{"compound": "Cs3As", "space_group": "P63cm", "method": "r2SCANh", "formation energy [eV per atom]": -0.42}
{"compound": "portlandite calcium hydroxide", "method": "HSE06 hybrid DFT", "formation energy [eV per atom]": -1.95, "experiment": "formation enthalpy -986.09 kJ/mol (portlandite, 298 K)"}
{"compound": "Zn3In2S6", "space_group": "P3m1", "method": "r2SCAN meta-GGA", "volume [Å³ per atom]": 21.6, "experiment": "volume 22.29 Å³/atom (diffraction)"}
{"compound": "Na2MnGe2Se6", "space_group": "I4/mcm", "method": "DFT-LDA", "remark": "in its own antiferromagnetic order", "magnetic moment [μB per atom]": 0.00}
{"compound": "scandium silicide (Sc₅Si₃)", "space_group": "P6₃/mcm, No. 193", "method": "SCAN", "lattice constant a [Å]": 7.873, "lattice constant c [Å]": 5.818, "experiment": "a = 7.861, c = 5.812 Å (Mn5Si3 type)"}
{"compound": "HfB2O5", "space_group": "P21/c", "method": "r2SCAN meta-GGA", "formation energy [eV per atom]": -3.04}
{"compound": "europium palladium silicide (EuPd₂Si₂)", "space_group": "I4/mmm, No. 139", "method": "r2SCAN+D4", "remark": "in its own antiferromagnetic order", "magnetic moment [μB per atom]": 0.00}
{"compound": "magnesium nickel carbide (MgNi₃C)", "space_group": "Pm3̄m, No. 221", "method": "AM05", "volume [Å³ per atom]": 10.7}
{"compound": "alpha-molybdenum trioxide", "space_group": "Pnma, No. 62", "method": "HSE06 hybrid DFT", "remark": "it relaxed far from the starting structure", "lattice constant a [Å]": 16.368, "lattice constant b [Å]": 3.652, "lattice constant c [Å]": 3.908, "experiment": "a = 13.856, b = 3.698, c = 3.962 Å (diffraction, on the paper's own axes)"}
{"compound": "AlB2-type niobium diboride", "space_group": "P6/mmm, No. 191", "method": "HSE06 hybrid DFT", "lattice constant a [Å]": 3.085, "lattice constant c [Å]": 3.317, "experiment": "a = 3.089, c = 3.303 Å (AlB2 type (C32), ideal composition, X-ray diffraction)"}
{"compound": "NiO", "space_group": "Fm-3m", "method": "optB86b-vdW", "longitudinal speed of sound [km/s]": 6.72, "transverse speed of sound [km/s]": 3.36, "Debye temperature [K]": 533, "experiment": "longitudinal speed of sound 6.58 km/s (298 K), transverse speed of sound 3.68 km/s (293 K), Debye temperature 595 K (single crystal, calorimetric, low-temperature specific heat)"}
{"compound": "rhombohedral boron carbide", "method": "revPBE", "remark": "of the electrons alone, at long wavelengths", "refractive index": 2.88, "birefringence": 0.302, "experiment": "refractive index 3.231 (trigonal, at 589 nm)"}